DFT results

With HSE06+D3, we obtain for tetragonal barium molybdate (remark: the highest polar mode's) a TO phonon at Γ of 837 cm⁻¹.
With HSEsol, we obtain for brown phase BaNd2CuO5 a formation energy of -2.78 eV per atom.
Calculations on TiCoSn in F-43m with r2SCAN+D3 yield a volume of 17.1 Å³ per atom. Measurements on it find a volume of 18.08 Å³/atom (diffraction).
With B3LYP, we obtain for HfGeO4 in I41/a an elastic constant C33 of 307 GPa, an elastic constant C44 of 80.0 GPa and an elastic constant C66 of 121 GPa.
Calculations on BiVO2(SeO3)2 in P21/c with LAK yield a lattice constant a of 6.904 Å, a lattice constant b of 7.181 Å, a lattice constant c of 27.615 Å and a cell angle β of 90.24 degrees.
Calculations on cubic silicon pyrophosphate in Pa-3, cubic with AM05 (remark: without LO-TO splitting) yield a highest zone-center phonon frequency of 1331 cm⁻¹. In the lab, it shows a highest zone-centre phonon of 1234 cm⁻¹ (cubic, polycrystal, Ag mode, Raman spectroscopy).
With revPBE+D3, we obtain for AlBr3 in P21/c a formation energy of -1.04 eV per atom. Experimentally, it has a formation enthalpy of -527.2 kJ/mol (298.15 K, evaluated thermochemical table).
Calculations on rutile ferrous fluoride with RPBE yield a formation energy of -1.88 eV per atom. Measurements on it find a formation enthalpy of -711.6 kJ/mol (298 K).
With BLYP, we obtain for tetragonal tungsten(VI) oxytetrachloride in I4, tetragonal (remark: without LO-TO splitting) a highest zone-center phonon frequency of 829 cm⁻¹.
With revPBE, we obtain for Sn2P2Se6 in P21/c (remark: it relaxed far from the starting structure) a formation energy of -0.21 eV per atom.
With optB88-vdW, we obtain for hexagonal Mn3Sn in P6_3/mmc, hexagonal an isotropic shear modulus of 49.7 GPa, an isotropic Young's modulus of 130 GPa, an isotropic Poisson's ratio of 0.310, an elastic constant C11 of 206 GPa, an elastic constant C12 of 83.2 GPa and an elastic constant C13 of 57.5 GPa. As measured, it has a C13 of 18.1 GPa (hexagonal kagome, antiferromagnetic, single crystal, 300 K, resonant ultrasound spectroscopy).
Calculations on CuCrO2 in R-3m with SCAN (remark: without LO-TO splitting) yield a highest zone-center phonon frequency of 707 cm⁻¹. In experiments on it, the highest zone-centre phonon is 702.7 cm⁻¹ (3-layer polytype, powder, Raman).
With revPBE, we obtain for hexagonal LuCo3B2 in P6/mmm, hexagonal a lattice constant a of 4.975 Å and a lattice constant c of 3.028 Å. As measured, it has a = 4.959, c = 3.035 Å (diffraction).
With r2SCAN+D4, we obtain for NaCl-type ytterbium monosulfide a bulk modulus of 70 GPa. Measurements on it find a bulk modulus of 72 GPa (298 K).
Calculations on rhombohedral arsenic(III) iodide in R-3, rhombohedral with r2SCAN0 yield a lattice constant a of 7.412 Å and a lattice constant c of 22.270 Å. In experiments on it, a = 7.215, c = 21.468 Å.
With AM05, we obtain for La5Ge3 in P63/mcm a net magnetic moment of 0.00 μB per atom.
With QSGW with the vertex, we obtain for monoclinic Li2In2GeS6 in Cc, monoclinic (using the r²SCAN-relaxed structure) a calculated band gap of 4.01 eV. In experiments on it, the band gap is 3.45 eV (powder).
Calculations on monoclinic strontium aluminate (using the r²SCAN-relaxed structure) with G0W0@HSE06 yield a calculated least direct gap of 7.87 eV. Experimentally, it has an optical gap of 6.5 eV (onset of fundamental absorption in VUV spectra).
Calculations on CuMnO2 in C2/m with optB88-vdW yield a volume of 11.6 Å³ per atom. As measured, CuMnO2 (C2/m) has a volume of 11.38 Å³/atom (diffraction).
With B3LYP, we obtain for orthorhombic CsDyZnTe3 in Cmcm, orthorhombic (lattice parameters and atomic positions from r2SCAN+rVV10) (remark: 4f levels left out) a calculated least direct gap of 2.50 eV. When it is measured, the band gap is 2.12 eV (orthorhombic, approximate).
With BEEF-vdW, we obtain for tetragonal LaPd2As2 in I4/mmm, tetragonal a longitudinal speed of sound of 4.17 km/s, a transverse speed of sound of 2.06 km/s and a Debye temperature of 252 K. In experiments on it, the Debye temperature is 261 K (calorimetric, low-temperature specific heat).
Calculations on cubic perovskite calcium titanium oxide with hybrid DFT (HSE06) yield a calculated band gap of 3.43 eV. In the lab, CaTiO3 (perovskite, Pnma) shows a band gap of 3.56 eV.
With DFT (r2SCAN), we obtain for scheelite-type strontium tungstate a volume of 14.7 Å³ per atom.
Calculations on monoclinic ordered Ba0.6Sr0.4TiO3 in C2/m, monoclinic with optB88-vdW yield a calculated least direct gap of 1.93 eV. Experimentally, Ba0.6Sr0.4TiO3 (alloy, Pm-3m) has a smallest direct gap of 3.55 eV (film, optical transmission).
With HSEsol, we obtain for tetragonal mercury indium selenide in I-4, tetragonal a formation energy of -0.58 eV per atom.
With HSEsol, we obtain for rock-salt RbI in Fm-3m an isotropic shear modulus of 5.48 GPa, an isotropic Young's modulus of 14.2 GPa, an isotropic Poisson's ratio of 0.290, an elastic constant C11 of 27.7 GPa, an elastic constant C12 of 3.0 GPa and an elastic constant C13 of 3.0 GPa. Experiment gives it a shear modulus of 5 GPa, a Young's modulus of 13 GPa (polycrystal, 298 K), a Poisson's ratio of 0.304 (NaCl structure, polycrystal, 298 K, Voigt-Reuss-Hill average of single-crystal constants, from single-crystal elastic constants), a C11 of 25.6 GPa (rock-salt, single crystal, 300 K) and a C12 of 3.82 GPa (cubic, single crystal, 300 K).
With r2SCAN0, we obtain for monoclinic Pb5S2I6 in C2/m, monoclinic a volume of 37.2 Å³ per atom. Experiment gives it a volume of 35.26 Å³/atom (diffraction).
Calculations on orthorhombic KY(TeO3)2 in Pnma, orthorhombic with r2SCAN+rVV10 yield a formation energy of -2.08 eV per atom.
With DFT (PBE), we obtain for CsCl-type PdAl a volume of 14.6 Å³ per atom.
Calculations on trigonal dichromium nitride in P-31m, trigonal with vdW-DF2 yield a formation energy of -0.30 eV per atom. Experiment gives it a formation enthalpy of -30.5 kcal/mol, or -0.441 eV/atom (298 K).
With rVV10, we obtain for beta-HfB2O5 a calculated band gap of 4.27 eV.
Calculations on Tl in P63/mmc with r2SCAN+D4 yield a lattice constant a of 3.514 Å and a lattice constant c of 5.532 Å. In experiments on it, a = 3.457, c = 5.525 Å (α, A3).